According to PBEsol+D3(BJ), monoclinic In3Ga2AlP6 [Cm] (remark: doubtful: it includes the strain energy of another functional's geometry) has a formation enthalpy of -0.25 eV/atom.

At the PBE level, tetragonal Mg3STe2 [I-4m2] shows a formation enthalpy of -1.02 eV/atom.

At the WC level, monoclinic Co3Ni [P2/m] (remark: doubtful: it includes the strain energy of another functional's geometry) shows a formation enthalpy of -0.01 eV/atom.

According to LDA, rhombohedral GeSe has a formation enthalpy of -0.25 eV/atom. Experimentally, GeSe (Pnma) has a formation enthalpy of -50.3 kJ/mol (298.15 K).

According to MS2, CsFeTe2 [C2/c] (remark: doubtful: it includes the strain energy of another functional's geometry) has a formation enthalpy of -0.53 eV/atom.

According to PW91, beta-GeTe has a formation enthalpy of -0.08 eV/atom. Measurements on GeTe (R3m) find a formation enthalpy of -0.169 eV/atom (298 K).

At the PBE+U level, orthoferrite SmFeO3 [Pnma] shows a formation enthalpy of -2.85 eV/atom. In experiments on it, the formation enthalpy is -1367 kJ/mol (compiled experimental thermochemistry).

At the PBEsol level, orthorhombic Ag3Ni3In2Sb2 [Pmm2] shows a formation enthalpy of 0.03 eV/atom.